## RhCo (space group R-3m), -0.8% uniaxial strain along [0001]
MACE-MPA-0 (machine-learned potential) results
volume per atom: 12.9 Å3/atom

## antiperovskite Ni3ZnC
DFT (PBE) results
volume per atom: 10.7 Å3/atom

## LiMgPO4 (space group Pnma)
PET-OMat-S (machine-learned potential) results
volume per atom: 10.3 Å3/atom
experiment: volume = 10.05 Å³/atom (diffraction)

## Sc5AlN6 (space group C2/m), +2.25% uniaxial strain along [100]
r2SCAN meta-GGA results
volume per atom: 11.1 Å3/atom

## B3 MgS, +0.75% uniaxial strain along [111]
r2SCAN meta-GGA results
volume per atom: 22.8 Å3/atom
experiment: unstrained MgS (Fm-3m): volume = 17.61 Å³/atom (diffraction)

## Ge5SSe2Te2 (space group Cm), -3% biaxial strain in the (001) plane
PET-OMAD-S (machine-learned potential) results
volume per atom: 22.6 Å3/atom

## Fe2PtMn9 (space group P4/mmm), -1.5% uniaxial strain along [100]
SevenNet-0 (machine-learned potential) results
volume per atom: 11.3 Å3/atom

## rock-salt CeO
MACE-MPA-0 (machine-learned potential) results
volume per atom: 15.5 Å3/atom

## EuNi2GeSb (space group P4/nmm)
PBE+U results
volume per atom: 19.0 Å3/atom

## MgO (space group Fm-3m)
PBE+SOC results
volume per atom: 9.6 Å3/atom
experiment: volume = 9.34 Å³/atom (diffraction)

## Ga3PAs2 (space group Cm)
MACE-MPA-0 (machine-learned potential) results
volume per atom: 22.7 Å3/atom

## HgZnTe2 (space group R3m)
r2SCAN meta-GGA results
volume per atom: 32.0 Å3/atom

## CdSn4S5 (space group I4/mmm)
SevenNet-l3i5 (machine-learned potential) results
volume per atom: 24.5 Å3/atom

## Zn4SSeTe2 (space group P3m1)
Stillinger-Weber (force field) results
volume per atom: 24.9 Å3/atom

## zinc-blende SiGe (space group F-43m)
r2SCAN+rVV10 results
volume per atom: 21.3 Å3/atom

## Hf4C3N (space group Pm-3m)
MACE-MPA-0 (machine-learned potential) results
volume per atom: 12.2 Å3/atom

## Be3CS (space group P3m1)
PBE+D3(BJ) results
volume per atom: 10.1 Å3/atom

## Zr2CN (space group C2/m)
DFT-LDA results
volume per atom: 12.1 Å3/atom

## MoSb (space group P-6m2)
r2SCAN meta-GGA results
volume per atom: 19.8 Å3/atom

## hexagonal-diamond Ge
PET-OMAD-S (machine-learned potential) results
volume per atom: 22.8 Å3/atom
experiment: Ge (Fd-3m): volume = 22.64 Å³/atom (298 K, diffraction)

## CuScO2 (space group P-6m2)
DFT (PBE) results
volume per atom: 12.6 Å3/atom
experiment: CuScO2 (P63/mmc): volume = 12.78 Å³/atom (200 K, diffraction)

## WTiO4 (space group Cmmm)
PET-OMAD-S (machine-learned potential) results
volume per atom: 10.7 Å3/atom

## AgNa7O4 (space group R-3m)
MACE-MPA-0 (machine-learned potential) results
volume per atom: 20.9 Å3/atom

## Li4CoZnIn2 (space group R3m), -1.6% biaxial strain in the (10-10) plane
DFT (PBEsol) results
volume per atom: 14.9 Å3/atom